Task: estimate the HSE06 result for neutral O at an interstitial site in Al5InN4P2 (Cm) (36-atom supercell).
Answer: D(E) averaged from about 0.4 eV below to about 0.4 eV above EF 0.066 states/eV per atom

Q: What does LDA give for a Mg-on-Sn substitution in SnGa2Ca (Pnma) (site fraction 1/8)?
A: The D(E) averaged from about 0.4 eV below to about 0.4 eV above EF is 0.281 states/eV per atom.

Task: estimate the r²SCAN result for a (100) slab of In2Pd7Ba3 (around 14 Å in thickness, indices relative to the ordered structure's axes) (remark: doubtful: a label or description may not fit the structure that was computed).
Answer: WF 3.32 eV

Q: What does PBEsol give for IrMoNbZr (F-43m)?
A: The Poisson's ratio νH in the Hill approximation is 0.309.

Task: estimate the PBEsol result for the (10-10) face of Al3RhMg3Si2 (P-62m) (5.8 Å thin film) (remark: doubtful).
Answer: WF 4.23 eV

Task: estimate the PBEsol result for the (10-10) face of SnAu5 (R32) (8.8 Å thin film).
Answer: WF 4.87 eV

Task: estimate the r²SCAN result for the (001) surface of CaGa2Al (Pnma) (11.2 Å film).
Answer: WF 3.73 eV

Task: estimate the HISS result for the (11-20) face of ordered Cd0.8Zn0.2S (R3m) (8.1 Å thin film).
Answer: CBM depth below vacuum 3.79 eV

Task: estimate the rev-vdW-DF2 result for a 2D sheet of ordered GeSe0.5Te0.5 (Pmc2_1) (layer count 1).
Answer: formation energy from the elements -0.01 eV/atom

Task: estimate the PBEsol result for a Pb-on-Tl substitution in TlEr (Pm-3m) (site fraction 1/16) (remark: doubtful: the cells may be in different spin or electronic states, so their differences needn't come from the stated change).
Answer: D(E) averaged from about 0.4 eV below to about 0.4 eV above EF 3.053 states/eV per atom, spin polarization P close to the Fermi level 11.69 % and total spin magnetic moment of the cell 0.399 Bohr magnetons

Q: What does PBEsol give for a (100) slab of In4RbI5 (slab thickness ca. 11 Å, Miller indices {310} in the underlying cubic lattice, Tl substitution at the outermost In positions)?
A: The mean nearest-neighbour distance is 3.282 Å, the z_max − z_min of the atomic positions is 9.577 Å and the nearest-neighbor distance between a substituted site and the rest of the film is 3.195 Å.

Task: estimate the PBEsol result for tetragonal antiperovskite Cr3NAs (remark: doubtful).
Answer: mean atomic volume 10.9 A^3/atom
Experiment gives Cr3NAs (I4/mcm) a volume of 11.59 Å³/atom (diffraction).